Simulation summary

formula	space group	system	theory	result	experimental value
calcium ferrite-type CaAl2O4	-	ε_biax = -1.5% in the (001) plane	PET-OMat-S (machine-learned potential)	V/N 9.5 Å³/atom	unstrained CaAl2O4 (P21/c): volume 12.76 Å³/atom (diffraction)
triclinic C22H12S2	P1, #1	-	HSE06+D3(BJ)	computed minimum direct energy gap 1.797 eV; directionally averaged hole effective mass (harmonic mean) 1.948 m_e	-